rev-vdW-DF2 gives C15 GdIr$_2$ a cell length a of 7.569 angstrom. In experiments on GdIr2 (Fd-3m), a = 7.55 Å (C15 Cu2Mg type).
revTPSS gives B2 TiCo a cell length a of 2.955 angstrom. When it is measured, a = 2.991 Å.
PBE+D3 gives mullite-type Bi$_2$Fe$_4$O$_9$ (remark: D3 may have made this false) a cell length a of 7.928 angstrom, a lattice parameter b of 8.513 angstrom and a c lattice constant of 6.014 angstrom. As measured, it has a = 7.975, b = 8.441, c = 6.004 Å (orthorhombic Pbam, 200 K, neutron powder diffraction, on the paper's own axes).
r2SCAN+D3 predicts that D022 TaPd3 (I4/mmm) has a cell length a of 3.875 angstrom and a c lattice constant of 7.967 angstrom. In experiments on it, a = 3.88, c = 7.978 Å (D022).
PBE0 gives Tl$_2$CeP$_2$S$_7$ (P2$_1$/c, No. 14) a cell length a of 9.736 angstrom, a lattice parameter b of 6.780 angstrom, a c lattice constant of 21.078 angstrom and a β of 109.94 degrees.
PBE predicts that alpha-quartz-type gallium arsenate (P3$_1$21, No. 152) has a cell length a of 5.115 angstrom and a c lattice constant of 11.631 angstrom. Experiment gives it a = 5 Å (low quartz type).
r2SCAN predicts that terbium scandate (Pnma, No. 62) has a cell length a of 5.721 angstrom and a lattice parameter b of 7.916 angstrom. Experiment gives it a = 5.73, b = 7.916, c = 5.464 Å (orthorhombic perovskite, Pnma setting, powder X-ray diffraction, on the paper's own axes).
HSE06+D3 gives YGa (Cmcm) a cell length a of 4.279 angstrom, a lattice parameter b of 10.696 angstrom and a c lattice constant of 4.008 angstrom. Experimentally, it has a = 4.302, b = 10.86, c = 4.073 Å (on the paper's own axes).
PBE gives Fe2P-type Pt2Ge (P-62m) a cell length a of 6.821 angstrom and a c lattice constant of 3.546 angstrom. Experiment gives it a = 6.683, c = 3.527 Å (Fe2P type).
rVV10 gives ThS (Fm-3m) a cell length a of 5.781 angstrom. In the lab, ThS (Fm-3m) shows a = 5.682 Å (face-centred cubic).
revPBE predicts that FeB-type hafnium monosilicide has a cell length a of 6.934 angstrom, a lattice parameter b of 3.810 angstrom and a c lattice constant of 5.271 angstrom. Experimentally, HfSi (Pnma) has a = 6.889, b = 3.772, c = 5.223 Å (diffraction, on the paper's own axes).
B3LYP gives KAg$_2$SbS$_4$ (I$\bar{4}$2m, No. 121) a cell length a of 6.818 angstrom and a c lattice constant of 9.680 angstrom. Experimentally, KAg2SbS4 (I-42m) has a = 6.886, c = 8.438 Å (diffraction).